Calculations on Al1 As1 In2 P2 (P3m1) with HSE yield a theoretical minimum direct band gap of 1.365 eV.

With GW (G₀W₀@PBE), we obtain for Hf2 O6 Ti1 (P-3m1) a theoretical minimum direct band gap of 3.538 eV.

Calculations on GaAl2N3 (P3m1) (P3m1 order with 17% unlike pairs) with GW (G₀W₀@PBEsol) yield a theoretical minimum direct band gap of 4.367 eV. In experiments on GaAl2N3 (alloy, P63mc), the band gap is 4.87 eV (film, optical transmittance and reflectance).

With PBE0@PBE, we obtain for Al1 Ga1 O3 (Cm) a theoretical minimum direct band gap of 5.927 eV. As measured, Al1 Ga1 O3 (alloy, R-3c) has a band gap of 6.45 eV (film, XPS energy-loss onset).

With GGA-PBE, we obtain for tetragonal CsPb2Cl5 (I4/mcm) a theoretical minimum direct band gap of 4.018 eV.

With PBE+D3(BJ), we obtain for phenacite-type trigermanium tetranitride (ε_biax = -0.75% in the (0001) plane) a theoretical minimum direct band gap of 2.316 eV.

Calculations on an isolated sheet of hafnium nitride bromide (HfNBr) (both in-plane lattice constants changed by +2%) with revTPSS yield a theoretical minimum direct band gap of 1.945 eV.

Calculations on wurtzite indium monophosphide (P63mc) with PBE0@PBE yield a theoretical minimum direct band gap of 2.262 eV. When InP (P63mc) is measured, the band gap is 1.42 eV (nanostructure, 300 K, photoluminescence).

With GW (G₀W₀@PBE), we obtain for In1 Se1 Te1 Tl1 (Ima2) a theoretical minimum direct band gap of 0.930 eV.

Calculations on La3LuO6 (P3m1) with HSE06@PBE yield a theoretical minimum direct band gap of 5.973 eV.

Calculations on zinc-blende CdS (F-43m) (at 6 GPa) with PBE0 yield a theoretical minimum direct band gap of 2.808 eV. In the lab, CdS (zincblende, F-43m) at ambient pressure shows a band gap of 2.4 eV (300 K, direct).

Calculations on α-bismuth(I) iodide (starting from C2/m structure 2) with vdW-DF-cx yield a theoretical minimum direct band gap of 0.521 eV. When it is measured, the band gap is 0.17 eV (roughly, a direct gap, at 80 K, by angle-resolved photoemission, on a single crystal).

With HSE, we obtain for ordered Sc0.25In0.25Ga0.5N (Pm) (uniaxial strain ∥ [100]: +4.5%, transverse dimensions constant) a theoretical minimum direct band gap of 2.203 eV.

Calculations on ordered MgGe0.5Si0.5O3 (R3) with HSE06@PBE yield a theoretical minimum direct band gap of 6.634 eV.

With GW (G₀W₀@PBE), we obtain for Al2AsSb (R3m) a theoretical minimum direct band gap of 1.389 eV.

Calculations on ordered In0.5Ga0.5Se0.5Te0.5 (Fmmm) (ε_biax = +2.25% in the (001) plane) with r²SCAN (remark: doubtful: the gap is so narrow that the bands may be crossed or inverted) yield a theoretical minimum direct band gap of 0.043 eV.

Calculations on TaVO5 (P21/m) with r²SCAN yield a theoretical minimum direct band gap of 2.039 eV.

Calculations on Na5 Rb1 S6 (Amm2) (ε_biax = +3% in the (010) plane) with HSE yield a theoretical minimum direct band gap of 2.868 eV.

Calculations on LaYLu2O6 (Pm) (-2% uniaxial strain along [100]) with GGA-PBEsol yield a theoretical minimum direct band gap of 3.525 eV.

With HSE06@PBE, we obtain for CuPt-ordered In0.5Al0.5P (uniaxial strain ε = +2.25% along [11-20]) a theoretical minimum direct band gap of 2.029 eV. Measurements on In0.5Al0.5P (alloy, F-43m) find a smallest direct gap of 2.61 eV (film, 6e+17 carriers per cm³, p-type cladding layer in laser structure, photoreflectance).

Calculations on ordered Ge1.5Si1.5N4 (Pm) (uniaxial strain ε = -1% along [001]) with HSE06@PBE yield a theoretical minimum direct band gap of 4.779 eV.

Calculations on magnesium germanium nitride (MgGeN2) (P3m1) (uniaxial strain ε = +3% along [0001]) with HSE06@PBE yield a theoretical minimum direct band gap of 1.458 eV. Experiment gives MgGeN2 (Pna21) a band gap of 4.28 eV (film, optical transmittance).

With GGA-PBEsol, we obtain for ordered Al0.5Ga1.5O3 (Cm) a theoretical minimum direct band gap of 2.690 eV. When Al0.5Ga1.5O3 (alloy, monoclinic beta, C2/m) is measured, the band gap is 5.15 eV (film, XPS energy loss onset).

With HSE06@PBE, we obtain for AgMgHBr2 (Pmmm) a theoretical minimum direct band gap of 3.592 eV.

With HSE, we obtain for thallium thiogallate (TlGaS2) (P-6m2) a theoretical minimum direct band gap of 1.017 eV. Experiment gives TlGaS2 (monoclinic, C2/c) a smallest direct gap of 2.62 eV (single crystal, low temperature, exciton peak plus estimated exciton binding energy, exciton absorption).

With GGA-PBE, we obtain for WO3 (P4/nmm) (-3% biaxial strain in the (001) plane) a theoretical minimum direct band gap of 0.633 eV. When unstrained WO3 (P21/c) is measured, the smallest direct gap is 3.5 eV (direct optical gap, photoelectrochemical).

With HSE06@PBE, we obtain for ordered MgSn0.5Ge0.5O2 (Cm) a theoretical minimum direct band gap of 2.540 eV.

Calculations on ordered Cs1.5Rb1.5OBr (Fmmm) with PW91 yield a theoretical minimum direct band gap of 0.318 eV.

With HSE06@PBE, we obtain for Al2 La1 O6 Y1 (I-42m) (ε_biax = -3.6% in the (001) plane) a theoretical minimum direct band gap of 5.040 eV.

Calculations on potassium metaniobate (KNbO3) (Pm-3m) with optB88-vdW yield a theoretical minimum direct band gap of 2.099 eV.

Calculations on Rb3CsCl3I (Pm-3m) (-2% uniaxial strain along [110]) with DFT-LDA yield a theoretical minimum direct band gap of 4.372 eV.

With GGA-PBEsol, we obtain for Hf1 O6 Si2 (C222) a theoretical minimum direct band gap of 5.207 eV.